Relaxed structures from a DFT study of Se on N's site in BN (F-43m)

They can include metastable forms and reference structures, such as a clean host or a free molecule. Learned potentials proposed many of the starting structures, and made any amorphous part.

A periodic cell (B64N63Se, charge -1), relaxed in HSE06:
128
Lattice="-7.2194 0 7.2194 0 7.2194 7.2194 -7.2194 7.2194 0" pbc="T T T"
B -3.615 1.806 1.813
B -5.411 3.604 1.812
B -1.826 3.63 1.818
B -3.587 5.391 1.818
B -0.17 1.971 1.981
B -5.243 7.05 1.981
N -2.716 2.709 2.709
N -4.508 4.502 2.709
N -6.309 6.273 2.749
N -8.164 8.126 2.75
B -5.407 1.808 3.6
B -1.824 1.81 3.629
B -3.613 3.606 3.604
B -0.007 3.629 3.629
B -9.02 5.416 3.605
B -5.406 5.392 3.629
B -7.226 7.211 3.623
B -3.589 7.211 3.63
B -5.406 9.029 3.623
N -4.506 2.71 4.499
N -6.315 4.511 4.51
N -2.706 4.51 4.51
N -8.122 6.314 4.517
N -4.509 6.312 4.52
N -9.925 8.122 4.51
N -6.316 8.12 4.516
N -8.124 9.928 4.52
B -3.59 1.813 5.398
B -9.022 3.608 5.419
B -5.401 3.629 5.398
B -10.829 5.414 5.419
B -7.221 5.415 5.422
B -3.615 5.417 5.423
B -0.011 5.393 5.398
B -9.02 7.217 5.422
B -5.409 7.214 5.425
B -1.824 7.207 5.398
B -7.223 9.027 5.425
B -3.613 9.023 5.422
B -9.017 10.823 5.424
B -5.412 10.826 5.422
N -6.311 2.749 6.268
N -8.122 4.515 6.314
N -4.507 4.521 6.311
N -9.92 6.314 6.314
N -6.317 6.316 6.316
N -2.717 6.311 6.311
N -11.686 8.125 6.269
N -8.12 8.119 6.316
N -4.513 8.121 6.317
N -9.915 9.929 6.311
N -6.315 9.925 6.316
N -8.125 11.72 6.311
B -5.227 1.986 7.034
B -0.186 7.036 7.034
B -7.226 3.621 7.21
B -3.591 3.627 7.208
B -9.019 5.416 7.216
B -5.407 5.419 7.212
B -1.821 5.394 7.208
B -10.814 7.212 7.21
B -7.22 7.216 7.216
B -3.617 7.211 7.212
B -9.015 9.029 7.212
B -5.412 9.025 7.217
B -1.818 9.028 7.21
B -7.226 10.822 7.213
B -3.613 10.824 7.215
N -8.165 2.748 8.129
N -9.926 4.511 8.121
N -6.316 4.512 8.12
N -11.686 6.273 8.128
N -8.12 6.316 8.12
N -4.512 6.315 8.122
Se -13.534 8.12 8.111
N -9.922 8.121 8.12
N -6.316 8.12 8.12
N -2.71 8.12 8.12
N -8.12 9.925 8.121
N -4.512 9.925 8.12
N -11.685 9.97 8.115
N -9.926 11.73 8.119
N -6.316 11.729 8.12
N -8.166 13.491 8.115
B -7.222 5.416 9.032
B -3.613 5.416 9.03
B -9.017 7.215 9.032
B -5.411 7.215 9.03
B -10.814 9.031 9.037
B -7.221 9.025 9.029
B -12.624 10.841 9.037
B -9.018 10.825 9.03
B -7.228 12.618 9.037
B -9.037 14.429 9.037
N -8.124 4.519 9.929
N -9.917 6.313 9.928
N -6.316 6.315 9.923
N -8.12 8.121 9.923
N -4.511 8.119 9.924
N -9.921 9.927 9.926
N -6.317 9.925 9.924
N -11.729 11.734 9.926
N -8.123 11.726 9.927
N -9.931 13.533 9.927
N -11.687 8.114 9.969
N -13.542 9.967 9.969
B -9.02 5.416 10.823
B -5.409 5.416 10.822
B -7.225 7.212 10.819
B -3.614 7.214 10.823
B -9.018 9.026 10.822
B -10.832 10.825 10.824
B -7.223 10.824 10.823
N -8.125 6.311 11.718
N -9.926 8.119 11.73
N -6.316 8.12 11.725
N -11.729 9.927 11.736
N -8.123 9.927 11.725
N -13.536 11.73 11.73
N -9.926 11.73 11.73
N -11.729 13.533 11.725
B -7.228 9.03 12.623
B -12.623 14.43 12.623
N -8.166 8.116 13.487
N -9.931 9.926 13.533
N -11.729 11.726 13.533
N -13.54 13.492 13.488
B -12.625 12.62 14.429

A periodic cell (B64N63Se, charge +1), relaxed in DD-RSH-CAM with forces of up to 0.11 eV/Å left:
128
Lattice="-7.2194 0 7.2194 0 7.2194 7.2194 -7.2194 7.2194 0" pbc="T T T"
B -3.615 1.806 1.808
B -5.411 3.602 1.808
B -1.831 3.635 1.81
B -3.581 5.386 1.81
B -0.163 1.967 1.967
B -5.25 7.054 1.968
N -2.714 2.71 2.71
N -4.507 4.503 2.71
N -6.305 6.271 2.749
N -8.164 8.131 2.749
B -5.411 1.806 3.604
B -1.831 1.808 3.637
B -3.609 3.609 3.611
B -0.003 3.635 3.637
B -5.41 5.386 3.637
B -1.805 5.413 3.611
B -7.22 7.216 3.634
B -3.582 7.214 3.638
B -5.412 9.024 3.634
N -4.507 2.71 4.503
N -6.317 4.51 4.511
N -2.707 4.511 4.511
N -8.122 6.315 4.514
N -4.507 6.311 4.517
N -9.926 8.121 4.511
N -6.316 8.12 4.515
N -8.125 9.93 4.518
B -3.582 1.807 5.388
B -5.41 3.635 5.388
B -1.805 3.609 5.415
B -7.218 5.416 5.417
B -3.609 5.413 5.415
B -0.003 5.387 5.388
B -9.021 7.219 5.418
B -5.411 7.215 5.42
B -1.831 7.214 5.388
B -7.221 9.025 5.42
B -3.611 9.022 5.417
B -5.414 10.825 5.417
N -6.306 2.749 6.272
N -8.122 4.514 6.314
N -4.507 4.518 6.311
N -9.923 6.314 6.315
N -6.316 6.316 6.316
N -2.714 6.311 6.311
N -11.688 8.13 6.272
N -8.12 8.121 6.316
N -4.512 8.12 6.316
N -9.918 9.929 6.311
N -6.317 9.925 6.316
N -8.125 11.722 6.311
B -5.253 1.965 7.057
B -0.16 7.057 7.058
B -7.22 3.633 7.218
B -3.582 3.635 7.217
B -9.021 5.416 7.221
B -5.411 5.419 7.217
B -1.83 5.386 7.217
B -10.804 7.216 7.218
B -7.218 7.219 7.22
B -3.614 7.215 7.217
B -9.018 9.025 7.217
B -5.415 9.022 7.221
B -1.828 9.024 7.218
B -7.221 10.822 7.218
B -3.611 10.825 7.22
B -5.412 12.608 7.218
N -8.165 2.749 8.13
N -9.926 4.511 8.119
N -6.316 4.516 8.12
N -11.687 6.272 8.13
N -8.12 6.316 8.121
N -4.512 6.316 8.12
Se -13.534 8.121 8.124
N -9.921 8.12 8.121
N -6.316 8.12 8.12
N -2.712 8.12 8.121
N -8.12 9.924 8.12
N -4.512 9.925 8.12
N -11.688 9.968 8.109
N -9.925 11.73 8.119
N -6.315 11.725 8.12
N -8.164 13.492 8.109
B -5.413 3.632 9.026
B -7.221 5.419 9.027
B -3.611 5.415 9.024
B -9.018 7.215 9.027
B -5.415 7.219 9.023
B -1.827 7.217 9.026
B -10.805 9.024 9.026
B -7.218 9.022 9.023
B -9.021 10.825 9.024
B -7.22 12.608 9.026
N -8.125 4.518 9.93
N -9.919 6.311 9.93
N -6.316 6.316 9.924
N -8.12 8.12 9.924
N -4.512 8.12 9.924
N -9.922 9.926 9.925
N -6.316 9.924 9.924
N -11.73 11.734 9.925
N -8.121 11.727 9.925
N -9.929 13.535 9.925
N -11.687 8.109 9.968
N -13.546 9.968 9.968
B -5.415 5.415 10.827
B -7.221 7.215 10.823
B -3.611 7.219 10.827
B -9.021 9.022 10.827
B -10.827 10.828 10.829
B -7.218 10.825 10.827
B -9.024 12.632 10.829
N -8.125 6.311 11.722
N -9.925 8.12 11.73
N -6.316 8.12 11.724
N -11.729 9.926 11.733
N -8.121 9.926 11.727
N -13.536 11.73 11.73
N -9.926 11.73 11.729
N -11.73 13.534 11.726
B -5.412 7.217 12.61
B -7.219 9.024 12.61
B -9.024 10.829 12.633
B -10.827 12.631 12.633
N -8.164 8.11 13.491
N -9.928 9.925 13.534
N -11.73 11.727 13.534
N -13.545 13.492 13.492

A periodic cell (B64N63Se, net moment 1 μB), relaxed in DD-RSH-CAM:
128
Lattice="-7.2194 0 7.2194 0 7.2194 7.2194 -7.2194 7.2194 0" pbc="T T T"
B -3.615 1.807 1.81
B -5.411 3.603 1.81
B -1.829 3.633 1.814
B -3.584 5.389 1.814
B -0.167 1.969 1.975
B -5.246 7.052 1.975
N -2.715 2.71 2.71
N -4.507 4.503 2.709
N -6.307 6.272 2.749
N -8.165 8.129 2.75
B -5.409 1.807 3.602
B -1.828 1.808 3.634
B -3.611 3.607 3.607
B -0.005 3.632 3.633
B -9.022 5.414 3.607
B -5.408 5.389 3.634
B -7.223 7.214 3.629
B -3.585 7.213 3.634
B -5.409 9.027 3.629
N -4.506 2.71 4.501
N -6.316 4.51 4.511
N -2.706 4.511 4.511
N -8.123 6.314 4.516
N -4.508 6.312 4.519
N -9.926 8.122 4.511
N -6.316 8.12 4.515
N -8.124 9.929 4.519
B -3.585 1.809 5.393
B -9.023 3.608 5.416
B -5.406 3.632 5.392
B -10.829 5.413 5.417
B -7.219 5.415 5.42
B -3.612 5.415 5.419
B -0.007 5.39 5.393
B -9.02 7.218 5.42
B -5.41 7.215 5.423
B -1.828 7.211 5.393
B -7.222 9.026 5.423
B -3.612 9.022 5.42
B -9.02 10.826 5.419
B -5.413 10.825 5.42
N -6.308 2.749 6.27
N -8.122 4.514 6.314
N -4.507 4.519 6.311
N -9.921 6.314 6.314
N -6.316 6.316 6.316
N -2.716 6.311 6.311
N -11.687 8.128 6.27
N -8.12 8.12 6.316
N -4.512 8.121 6.316
N -9.917 9.93 6.311
N -6.316 9.925 6.316
N -8.125 11.721 6.311
B -5.242 1.973 7.047
B -0.171 7.049 7.047
B -7.223 3.627 7.214
B -3.586 3.631 7.213
B -9.02 5.415 7.218
B -5.409 5.418 7.215
B -1.826 5.39 7.213
B -10.808 7.214 7.214
B -7.219 7.218 7.218
B -3.616 7.213 7.215
B -9.017 9.027 7.215
B -5.414 9.023 7.219
B -1.823 9.026 7.214
B -7.223 10.822 7.215
B -3.612 10.825 7.218
B -5.409 12.614 7.214
N -8.165 2.749 8.129
N -9.926 4.511 8.121
N -6.316 4.514 8.12
N -11.686 6.273 8.129
N -8.12 6.316 8.12
N -4.512 6.316 8.121
Se -13.534 8.121 8.119
N -9.921 8.12 8.12
N -6.316 8.12 8.12
N -2.712 8.12 8.12
N -8.12 9.925 8.12
N -4.512 9.925 8.12
N -11.687 9.968 8.111
N -9.926 11.73 8.118
N -6.316 11.727 8.12
N -8.165 13.491 8.111
B -5.409 3.628 9.031
B -7.222 5.417 9.03
B -3.612 5.415 9.027
B -9.017 7.215 9.03
B -5.413 7.217 9.026
B -1.823 7.214 9.031
B -10.809 9.027 9.031
B -7.219 9.023 9.026
B -9.02 10.825 9.027
B -7.224 12.613 9.031
N -8.125 4.518 9.929
N -9.917 6.312 9.929
N -6.316 6.315 9.923
N -8.12 8.12 9.924
N -4.512 8.12 9.924
N -9.921 9.926 9.926
N -6.316 9.925 9.924
N -11.729 11.734 9.926
N -8.122 11.726 9.926
N -9.93 13.534 9.926
N -11.687 8.112 9.969
N -13.545 9.967 9.968
B -9.022 5.414 10.827
B -5.413 5.415 10.825
B -7.223 7.214 10.821
B -3.612 7.217 10.825
B -9.019 9.024 10.825
B -10.829 10.827 10.827
B -7.22 10.825 10.825
N -8.126 6.311 11.72
N -9.925 8.119 11.73
N -6.316 8.12 11.724
N -11.729 9.926 11.735
N -8.122 9.926 11.726
N -13.537 11.73 11.73
N -9.926 11.73 11.73
N -11.729 13.533 11.726
B -5.408 7.214 12.616
B -7.223 9.027 12.616
N -8.165 8.113 13.489
N -9.93 9.925 13.533
N -11.729 11.726 13.534
N -13.544 13.492 13.49

A periodic cell (B64N63Se, charge -1), relaxed in DD-RSH-CAM with forces of up to 0.10 eV/Å left:
128
Lattice="-7.2194 0 7.2194 0 7.2194 7.2194 -7.2194 7.2194 0" pbc="T T T"
B -3.615 1.806 1.813
B -5.41 3.604 1.813
B -1.826 3.631 1.818
B -3.587 5.391 1.818
B -0.171 1.972 1.982
B -5.242 7.049 1.983
N -2.716 2.709 2.709
N -4.508 4.502 2.709
N -6.308 6.273 2.75
N -8.165 8.127 2.75
B -5.407 1.809 3.6
B -1.825 1.81 3.63
B -3.613 3.605 3.604
B -0.007 3.629 3.63
B -9.02 5.416 3.605
B -5.406 5.392 3.629
B -7.226 7.211 3.624
B -3.588 7.212 3.63
B -5.406 9.029 3.624
N -4.506 2.71 4.499
N -6.315 4.511 4.51
N -2.706 4.51 4.51
N -8.122 6.314 4.517
N -4.509 6.312 4.52
N -9.925 8.122 4.51
N -6.316 8.12 4.516
N -8.124 9.928 4.52
B -3.589 1.813 5.397
B -9.022 3.608 5.419
B -5.402 3.629 5.397
B -10.829 5.414 5.419
B -7.221 5.415 5.422
B -3.615 5.417 5.424
B -0.011 5.392 5.397
B -9.02 7.217 5.422
B -5.409 7.214 5.426
B -1.824 7.208 5.397
B -7.223 9.027 5.426
B -3.613 9.023 5.423
B -9.017 10.823 5.424
B -5.412 10.825 5.422
N -6.31 2.75 6.268
N -8.122 4.515 6.314
N -4.507 4.521 6.311
N -9.92 6.314 6.314
N -6.317 6.316 6.316
N -2.717 6.311 6.311
N -11.685 8.126 6.269
N -8.12 8.119 6.316
N -4.513 8.121 6.317
N -9.915 9.929 6.311
N -6.315 9.925 6.316
N -8.125 11.72 6.311
B -5.228 1.985 7.035
B -0.185 7.037 7.035
B -7.226 3.621 7.21
B -3.59 3.628 7.208
B -9.019 5.416 7.216
B -5.406 5.419 7.212
B -1.822 5.393 7.209
B -10.814 7.212 7.21
B -7.22 7.216 7.216
B -3.618 7.211 7.212
B -9.015 9.029 7.212
B -5.412 9.025 7.217
B -1.818 9.028 7.21
B -7.226 10.822 7.213
B -3.613 10.824 7.215
N -8.166 2.748 8.129
N -9.926 4.511 8.122
N -6.316 4.512 8.12
N -11.686 6.273 8.129
N -8.12 6.316 8.12
N -4.512 6.315 8.121
Se -13.534 8.12 8.113
N -9.922 8.121 8.12
N -6.316 8.12 8.12
N -2.711 8.12 8.12
N -8.12 9.925 8.121
N -4.512 9.925 8.12
N -11.685 9.97 8.114
N -9.926 11.73 8.118
N -6.316 11.729 8.12
N -8.166 13.49 8.114
B -7.223 5.416 9.032
B -3.614 5.416 9.031
B -9.017 7.215 9.032
B -5.411 7.215 9.03
B -10.814 9.03 9.037
B -7.221 9.025 9.029
B -12.624 10.842 9.036
B -9.018 10.825 9.03
B -7.228 12.617 9.036
B -9.038 14.43 9.036
N -8.125 4.519 9.929
N -9.917 6.312 9.928
N -6.316 6.315 9.923
N -8.12 8.121 9.923
N -4.511 8.119 9.924
N -9.921 9.927 9.926
N -6.316 9.925 9.924
N -11.729 11.734 9.926
N -8.123 11.726 9.927
N -9.931 13.533 9.926
N -11.686 8.114 9.97
N -13.543 9.967 9.97
B -9.019 5.416 10.823
B -5.41 5.416 10.822
B -7.225 7.212 10.819
B -3.614 7.214 10.823
B -9.018 9.026 10.822
B -10.832 10.825 10.824
B -7.223 10.824 10.822
N -8.125 6.311 11.718
N -9.926 8.119 11.73
N -6.316 8.12 11.724
N -11.729 9.926 11.736
N -8.123 9.927 11.725
N -13.537 11.73 11.73
N -9.926 11.73 11.73
N -11.729 13.533 11.725
B -7.228 9.03 12.622
B -12.624 14.43 12.622
N -8.166 8.115 13.487
N -9.931 9.926 13.533
N -11.729 11.726 13.533
N -13.542 13.492 13.487
B -12.625 12.619 14.429
